First-principles data

| Formula | Symmetry | Case | measured | Functional | Remark | Result |
|---|---|---|---|---|---|---|
| CuCo2Ti3 | P4/mmm | - | - | rMS-RPBEl | doubtful: it includes the strain energy of another functional's geometry | ΔH_f -0.28 eV atom⁻¹ |
| C4H8N2O2Se | P-1 | +3% axial strain in the [010] direction | - | HSE06+D3 | - | mean atomic volume 10.0 Å³/atom |
| molybdenum mononitride | P63/mmc | +1.6% axial strain in the [1-100] direction | unstrained MoN (P63mc): volume = 10.01 Å³/atom (diffraction) | HSE | - | mean atomic volume 9.9 Å³/atom |
| GaAu4Ca2Ge3 | P-4m2 | +0.5% axial strain in the [001] direction | - | r²SCAN | - | a 4.311 Å; c-axis length 10.96 Å; volumetric mass density 9.417 g/cm^3; average distance from each atom to its closest neighbor 2.699 Å; minimum first-shell coordination distance d_min of Ca 3.264 Å; longest Ca–X distance (X = first-shell neighbor) 3.557 Å |
| ReVMo2Te8 | Imm2 | (010) in-plane biaxial strain of -2% | - | evGW@r²SCAN | - | calculated bandgap energy 1.00 eV |
| InB7P6As2 | P3m1 | - | - | MACE-MPA-0 (machine-learned potential) | - | Voigt–Reuss–Hill shear modulus 35.36 GPa; Young's modulus (Voigt–Reuss–Hill average) 91.86 GPa; elastic modulus C11 219.9 GPa; elastic modulus C12 80.71 GPa; elastic modulus C13 23.05 GPa; elastic modulus C33 86.85 GPa |
| Fe2Co | P-3m1 | -2.4% biaxial strain in the (0001) plane | - | PBEsol+DMFT | - | maximum PM-phase persistent d-shell moment 1.826 Bohr magnetons; largest instantaneous d-shell magnetic moment 2.361 Bohr magnetons |
| WSi | P213 | - | - | GGA-PBEsol | - | density of states within about 0.2 eV of the Fermi energy 0.579 states/eV per atom; Voigt–Reuss–Hill shear modulus 135.5 GPa; Young's modulus (Voigt–Reuss–Hill average) 344.6 GPa; elastic modulus C11 429.5 GPa; elastic modulus C12 162.2 GPa; elastic modulus C44 136.8 GPa |
| Ni4PdPtRu2 | Pmm2 | (010) in-plane biaxial strain of -1% | - | GGA-PBEsol | - | mean atomic volume 12.2 Å³/atom |
| InCu4La | Cmmm | lattice parameters set to LaPd4In values | - | DFT-LDA | - | density of states within about 0.2 eV of the Fermi energy 0.485 states/eV per atom |
| AuHfGeSi | P4/nmm | - | - | MACE-MPA-0 (machine-learned potential) | - | ΔH_f -0.35 eV atom⁻¹ |
| AgCs2GeBr5Cl | I4mm | - | - | HSE03 | - | calculated bandgap energy 0.00 eV |
| Ag2SrTe2 | C2/c | - | - | GGA-PBEsol | without LO-TO splitting | highest-frequency Γ mode without LO–TO splitting 182 cm^-1 |
| palmierite-type Nb2Ba3O8 | R-3m | (0001) in-plane biaxial strain of -1% | unstrained Nb2Ba3O8 (R-3m): volume = 17.29 Å³/atom (diffraction) | r²SCAN | - | mean atomic volume 17.2 Å³/atom |
| HfLaNO2 | Pmma | - | - | r²SCAN | - | ΔH_f -3.10 eV atom⁻¹ |
| BaZn3Si | P4/nmm | - | - | HSE | - | density of states within about 0.2 eV of the Fermi energy 0.371 states/eV per atom |